Computed values

| compound | space group | case | measured | theory | result |
|---|---|---|---|---|---|
| Fe2CoNi | #123 | -0.75% uniaxial strain along [100] | - | PBEsol | c-axis length 3.425 angstrom; density 8.826 g/cm³; average nearest-neighbor distance 2.461 angstrom; shortest Fe–X distance (X in the first shell) 2.461 angstrom; d_max from Fe to its first coordination shell 2.510 angstrom; average strain perpendicular to the loading direction 0.274 % |
| Mg2PBr | #156 | -2.4% biaxial strain in the (0001) plane | - | PBE | total energy per atom referenced to zero strain 9.872 meV per atom; direction-averaged in-plane stress σ_ip (positive for tension) -2.889 GPa |
| Zr2SiN4 | #74 | - | - | PBEsol | hole effective mass m_h* harmonically averaged over directions 0.567 m₀ |
| Fe3Mn6GeSi2 | #164 | - | - | PBEsol | spin polarization P close to the Fermi level 15.47 %; largest atomic spin magnetic moment 2.131 μB |
| K5Sr2As3 | #139 | - | - | PBE | lattice parameter along the a axis 5.470 angstrom; c-axis length 24.66 angstrom; density 2.681 g/cm³; average nearest-neighbor distance 3.397 angstrom |
| Ga4Al2P3As3 | #8 | +1% uniaxial strain along [010] | - | PBEsol | theoretical band gap 0.95 eV |
| SbNbO4 | #65 | at 12 GPa | SbNbO4 (Pna21) at ambient pressure: volume = 13.47 Å³/atom (diffraction) | PBEsol | volume per atom 12.4 Å^3/atom |
| In2BN3 | #186 | - | - | LDA | conduction-band effective mass 0.09 m₀ |
| SrCdAsCl | #25 | - | - | PBE+D3(BJ) | volume per atom 26.2 Å^3/atom |
| Y2Ru3Fe3Si4 | P2/m | - | - | PBEsol | average DOS within approximately ±0.4 eV of the Fermi level 0.807 states/eV per atom; spin polarization P close to the Fermi level -35.57 %; largest atomic spin magnetic moment 1.416 μB |
| rutile TiO2 | P42/mnm | -1.5% biaxial strain in the (100) plane | - | r2SCAN | frequency of the lowest Γ-point optical mode (negative values denote imaginary frequencies) 102.8 cm-1 |
| PdNiP | #189 | - | - | PBE | volume per atom 12.8 Å^3/atom |
| Cr2CoGa | #225 | - | - | PET-OMat-S (machine-learned potential) | volume per atom 12.6 Å^3/atom |
| AgHgAsS3 | Cc | +1.6% biaxial strain in the (010) plane | AgHgAsS3 (Cc): a = 6.643, c = 7.732 Å (X-ray diffraction, on the paper's own axes); unstrained AgHgAsS3 (laffittite, Cc): density = 6.11 g/cm³ | r2SCAN | lattice parameter along the a axis 6.805 angstrom; lattice parameter b 11.21 angstrom; c-axis length 7.970 angstrom; density 5.735 g/cm³; average nearest-neighbor distance 2.345 angstrom; shortest S–X distance (X in the first shell) 2.264 angstrom |
| InSbPAs | #25 | - | - | WC | volume per atom 23.1 Å^3/atom |
| Ti4TaGa4Al | #12 | -1% uniaxial strain along [001] | - | PBE | average DOS within approximately ±0.2 eV of the Fermi level 0.669 states/eV per atom; total energy per atom referenced to zero strain 0.953 meV per atom; uniaxial tensile stress (negative in compression) -1.567 GPa |